[GGA-PBEsol] Cd1 Mg1 Se1 Te1 [#25]: mean atomic volume = 30.3 Å³/atom
[PBE+U] O7 Sb1 Sm2 V1 [#74]: mean atomic volume = 13.1 Å³/atom
[PW91] P1 Ti2 [#189]: mean atomic volume = 14.9 Å³/atom
[PET-OMAD-S (machine-learned potential)] ordered Si0.5Ge0.5 [#119]: mean atomic volume = 21.3 Å³/atom
[r2SCAN meta-GGA] K1 O3 Ta1 [#221], -3% biaxial strain parallel to (001): mean atomic volume = 12.1 Å³/atom; vs lab value: unstrained K1 O3 Ta1 (Pm-3m): volume 12.69 Å³/atom (298 K, diffraction)
[GGA-PBEsol] epsilon-ZrH2 [I4/mmm], at 12 GPa: mean atomic volume = 8.3 Å³/atom; vs lab value: ZrH2 (I4/mmm) at ambient pressure: volume 9.09 Å³/atom (diffraction)
[GFN1-xTB (tight binding)] ordered Si2.5Ge0.5N4 [#9], +2% biaxial strain parallel to (001): mean atomic volume = 11.9 Å³/atom
[PET-OMat-S (machine-learned potential)] Li2VSe2 [I222]: mean atomic volume = 20.7 Å³/atom
[GGA-PBEsol] N2 S1 Ti2 [#36], pressure: 2 GPa: mean atomic volume = 16.7 Å³/atom
[GGA-PBEsol] Li2 Y1 [#227]: mean atomic volume = 23.0 Å³/atom
[DFT-LDA] bcc Fe: mean atomic volume = 10.5 Å³/atom; vs lab value: volume 11.64 Å³/atom (10 K, diffraction)
[SevenNet-0 (machine-learned potential)] ordered AlAs0.5P0.5 [#156]: mean atomic volume = 22.2 Å³/atom
[r2SCAN meta-GGA] Cu1 Ge1 In2 O6 [#187]: mean atomic volume = 11.7 Å³/atom
[AM05] Ge1 Mo1 [#191]: mean atomic volume = 17.7 Å³/atom
[r2SCAN meta-GGA] O3-NaCoO2 [R-3m], +0.8% uniaxial strain along [1-100]: mean atomic volume = 9.3 Å³/atom
[MEAM (force field)] Cu1 Ni2 [#139]: mean atomic volume = 11.2 Å³/atom
[GGA-PBEsol] Zr3Ge3N8 [R3]: mean atomic volume = 12.5 Å³/atom
[GGA-PBE] FeTaO4 [P21/c], -1.2% uniaxial strain along [100]: mean atomic volume = 11.3 Å³/atom
[GGA-PBE] ordered Hf0.5Zr0.5O2 [#115], -0.5% biaxial strain parallel to (001): mean atomic volume = 11.3 Å³/atom
[PW91] CdZnTe2 [P-4m2], -1% biaxial strain in the (001) plane: mean atomic volume = 32.1 Å³/atom
[PBE+D3(BJ)] InGa3Te2Se2 [P3m1], at 4 GPa: mean atomic volume = 25.6 Å³/atom
[rSCAN] SrGa2Se4 [Cccm]: mean atomic volume = 27.2 Å³/atom
[revPBE+D3(BJ)] hcp Al [#194]: mean atomic volume = 15.2 Å³/atom; vs lab value: Al (Fm-3m): volume 16.60 Å³/atom (diffraction)
[MACE-MPA-0 (machine-learned potential)] Cd1 O3 Zn2 [#36], +1% biaxial strain parallel to (001): mean atomic volume = 13.9 Å³/atom